DFT results

According to PET-MAD-S 1.6 (machine-learned potential), cubic Rh7Sn (space group Fm-3m) has a compression modulus of 228 GPa. According to rVV10, triclinic Hg3Bi2I2 (space group P-1) (remark: doubtful: it relaxed to a cell whose proportions differ from the given one's by over 8%) has a compression modulus of 20 GPa. At the PBEsol level, tetragonal NiAuTe (space group P4/nmm) shows a compression modulus of 113 GPa. At the PBEsol level, rhombohedral ScInS2 (space group R3m) shows a compression modulus of 53 GPa. According to r2SCAN, WC-type vanadium nitride has a compression modulus of 356 GPa. Experiment gives VN (Fm-3m) a bulk modulus of 268 GPa (single crystal, film, Voigt-Reuss-Hill average of measured single-crystal elastic constants). At the SevenNet-l3i5 (machine-learned potential) level, monoclinic Sn7Ge6Pb2Si (space group Pm) shows a compression modulus of 47 GPa. According to PET-OMat-S (machine-learned potential), tetragonal HfIr2Si2 (space group I4/mmm) has a compression modulus of 207 GPa. At the PET-MAD-S 1.6 (machine-learned potential) level, Ag5Cu (space group Pmmm) shows a compression modulus of 93 GPa. According to PBEsol, monoclinic Ba2Nb2O7 (space group C2/m) has a compression modulus of 53 GPa. According to HSE06, hexagonal BaZnGa (space group P6_3/mmc) has a compression modulus of 34 GPa. At the PBEsol level, orthorhombic FeRuSi8 (space group Cmmm) shows a compression modulus of 155 GPa. At the PBEsol level, trigonal SrCaNCl (space group P-3m1) shows a compression modulus of 58 GPa.